Calculated properties

1. Zr2N2O (I4/mmm), (100) surface, 12.0 Å film: HSE06 hybrid DFT ionization potential 5.3 eV
2. ZrTl2Br6, (001)-oriented film, about 12 Å thick (on the ordered crystal's own axes): N12-SX ionization potential 7.0 eV
3. monoclinic Ni2MnS6 (C2/m, No. 12), freestanding sheet, 1 layer: HSE06 hybrid DFT ionization potential 6.0 eV
4. Na4GaI5 (C2/m), (100) surface, 6.6 Å film: DFT-LDA ionization potential 5.0 eV
5. CdGaSbTe (R3m), (11-20) surface, 4.4 Å film: DFT (PBEsol) ionization potential 5.2 eV
6. Ba2OHI, (100) film, about 12 Å thick (on the ordered crystal's own axes), with Sr for the outermost Ba: DFT (PBEsol) ionization potential 5.0 eV
7. tetragonal lithium carbodiimide (I4/mmm, No. 139), (100) face, 5.5 Å film: r2SCAN meta-GGA ionization potential 5.0 eV
8. rhombohedral Sr2SbBr (R-3m, No. 166), (11-20) face, 7.1 Å film: HSE12 ionization potential 3.9 eV
9. orthorhombic strontium molybdate (Cmcm, No. 63), (100) face, 3.8 Å film: TASK ionization potential 7.5 eV
10. fluorite cerium dioxide, (111) face, 9.3 Å film: HSE06 hybrid DFT ionization potential 7.2 eV [measured: CeO2 (Fm-3m): ionisation energy 7.55 eV (film, (111) face, photoelectron spectroscopy)]
11. trigonal ZrHf2SiC4 (P3m1, No. 156), (11-20) face, 5.2 Å film: HSE12s ionization potential 3.9 eV
12. tetragonal PdRb2H4 (I4/mmm, No. 139), (100) face, 9.0 Å film: AM05 ionization potential 4.3 eV
13. tetragonal AlInCu2S4 (I-42m, No. 121), (100) face, 13.5 Å film: r2SCAN meta-GGA ionization potential 4.9 eV
14. Ba2SnTe3 (P-3m1), (11-20) surface, 9.5 Å film: HSE06 hybrid DFT ionization potential 4.3 eV
15. In4Se3S, point defect Ga(In) (site 1 of 4) in a sheet, 6.25% Ga: DFT (PBEsol) (remark: doubtful) ionization potential 6.1 eV
16. monoclinic SrTeF6 (C2/m, No. 12), (010) face, 9.5 Å film: mBEEF ionization potential 6.7 eV